DFT results

## Ag2MgS4Si [No. 121], at 2 GPa
r2SCAN meta-GGA results
lowest optical phonon at the zone centre (negative if imaginary): 47.26 cm⁻¹
mean electronic relative permittivity: 5.338
long-wavelength refractive index (mean over directions): 2.310
birefringence (extraordinary less ordinary index): 0.149

## ZrOSe [P4/nmm], on the lattice of ZrOS
MN15 results
calculated band gap: 2.57 eV

## Hf2S2Se4Sn [No. 156], +1.5% biaxial strain in the (0001) plane
r2SCAN+D3(BJ) results
strain normal to the (0001) plane: -0.830 %

## β-As2Te3, -4.5% uniaxial strain along [0001]
DFT-LDA results
remark: without LO-TO splitting
highest zone-center phonon frequency: 184 cm-1
experimental value: unstrained As2Te3 (R-3m): highest zone-centre phonon 198.3 cm⁻¹ (powder, 295 K, Raman scattering)

## ZrTi2NbGe2 [P4mm]
rSCAN results
remark: doubtful: it includes the strain energy of another functional's geometry
formation energy: -0.69 eV/atom

## Pb3Cd2S2Se3 [R3m]
r2SCAN meta-GGA results
formation energy: -0.67 eV/atom

## NaPd2 [No. 227]
DFT (PBEsol) results
remark: without LO-TO splitting
highest zone-center phonon frequency: 282 cm-1

## Hg2MgS5Zn2 [No. 160]
DFT (PBEsol) results
volume: 22.2 Å³/atom

## CaN2Zr [No. 166]
SOGGA results
volume: 12.9 Å³/atom

## Ca2HfZrSb4 [P2/m]
PET-MAD-S 1.6 (machine-learned potential) results
shear modulus (Hill average): 31.59 GPa
Young's modulus (Hill average): 79.91 GPa
Poisson's ratio (Hill average): 0.265
longitudinal speed of sound in a polycrystal: 3.985 km/s
transverse speed of sound in a polycrystal: 2.254 km/s
elastic Debye temperature: 246.0 K

## Au2HgScSi2 [No. 187], +3% biaxial strain in the (0001) plane
r2SCAN+SOC results
density of states within about 0.2 eV of the Fermi level: 0.301 states/eV per atom
energy relative to the unstrained cell: 18.57 meV/atom
mean in-plane stress, positive in tension: 5.150 GPa

## Cu3S3TaTe [No. 160]
DFT (PBEsol) results
mean electron effective mass: 1.19 m_e

## F6FeLi [No. 148], +3.6% shear strain between [0001] and [11-20]
HSE06 hybrid DFT results
calculated band gap: 4.00 eV

## CrInRu2 [No. 166]
SevenNet-l3i5 (machine-learned potential) results
remark: not the ground state
elastic Debye temperature: 268.0 K

## Cu2S3Sn [No. 44], at 3 GPa
r2SCAN meta-GGA results
lowest optical phonon at the zone centre (negative if imaginary): 62.37 cm⁻¹

## AuCuPd2V6 [No. 38]
HISS results
density of states within about 0.4 eV of the Fermi level: 0.513 states/eV per atom
energy of mixing from V3PdCu and V3PdAu in the I4mm structure: 2.485 meV/atom

## Bi2ILaO4 [No. 123]
r2SCAN meta-GGA results
calculated smallest direct gap: 1.997 eV

## CdCu2GeS3Se [No. 1]
PET-OMat-S (machine-learned potential) results
transverse speed of sound in a polycrystal: 2.333 km/s
elastic Debye temperature: 281.0 K

## Cu3Ga [No. 221]
HSE06 hybrid DFT results
lowest optical phonon at the zone centre (negative if imaginary): 148.5 cm⁻¹

## Al2Co [No. 225]
MACE-MPA-0 (machine-learned potential) results
shear modulus (Hill average): 45.80 GPa
Young's modulus (Hill average): 120.5 GPa
elastic constant C11: 167.8 GPa
elastic constant C12: 79.91 GPa
elastic constant C44: 47.09 GPa
Poisson's ratio (Hill average): 0.316

## Pb3S3SeSn [No. 47]
PET-OMat-S (machine-learned potential) results
bulk modulus: 49 GPa

## Zr3NiO [Cmcm], +2% biaxial strain in the (001) plane, other dimensions held
DFT (PBEsol) results
density of states within about 0.2 eV of the Fermi level: 0.714 states/eV per atom
energy relative to the unstrained cell: 14.71 meV/atom
mean in-plane stress, positive in tension: 7.157 GPa

## AsBa4BrSe2 [No. 10]
r2SCAN meta-GGA results
formation energy: -2.14 eV/atom

## Ti3Zn2Ga [P4/mmm], -1.5% biaxial strain in the (001) plane
PET-OMat-S (machine-learned potential) results
lowest optical phonon at the zone centre (negative if imaginary): 100.8 cm⁻¹